{"compound": "monoclinic Ba₃Ag₂Sb₄", "space_group": "C2/m", "method": "r2SCAN", "atomic volume [A^3/atom]": 33.5}
{"compound": "rhombohedral PtAgSn₆", "space_group": "R3̄", "method": "PET-OMat-S (machine-learned potential)", "atomic volume [A^3/atom]": 25.7}
{"compound": "MoIr3", "space_group": "P63/mmc", "method": "HSE06", "atomic volume [A^3/atom]": 14.2, "expt.": "volume = 14.29 Å³/atom (diffraction)"}
{"compound": "Fe3Se4", "space_group": "C2/m", "method": "PET-OMat-S (machine-learned potential)", "atomic volume [A^3/atom]": 16.5, "expt.": "volume = 17.70 Å³/atom (diffraction)"}
{"compound": "tetragonal Zr₂RuPt₃Si₄", "space_group": "P4̄m2", "method": "PBEsol", "atomic volume [A^3/atom]": 15.8}
{"compound": "monoclinic LaAg₅Se₄", "space_group": "C2/m", "system": "under biaxial strain of -0.8% in the (100) plane", "method": "r2SCAN", "atomic volume [A^3/atom]": 24.4}
{"compound": "monoclinic ordered CdS₀.₆₂₅Se₀.₁₂₅Te₀.₂₅", "space_group": "P2/m", "method": "PBEsol", "atomic volume [A^3/atom]": 21.9}
{"compound": "rhombohedral MgSn₃C₄N₈", "space_group": "R3̄m", "method": "LDA", "atomic volume [A^3/atom]": 14.0}
{"compound": "SnPt2S4Se2", "space_group": "P3m1", "system": "-0.75% biaxial strain in the (0001) plane", "method": "PET-MAD-S 1.6+D3(BJ) (machine-learned potential)", "atomic volume [A^3/atom]": 20.6}
{"compound": "tetragonal NbRu₅CoAl₅", "space_group": "I4̄m2", "system": "at 12 GPa", "method": "HSE12s", "atomic volume [A^3/atom]": 12.6}
{"compound": "C15 ZrCo₂", "system": "under biaxial strain of +1.5% in the (001) plane", "method": "r2SCAN", "atomic volume [A^3/atom]": 13.5, "expt.": "unstrained ZrCo2 (Fd-3m): volume = 13.89 Å³/atom (diffraction)"}
{"compound": "tetragonal Hf₂RhPd₃", "space_group": "P4mm", "method": "PBEsol", "atomic volume [A^3/atom]": 16.4}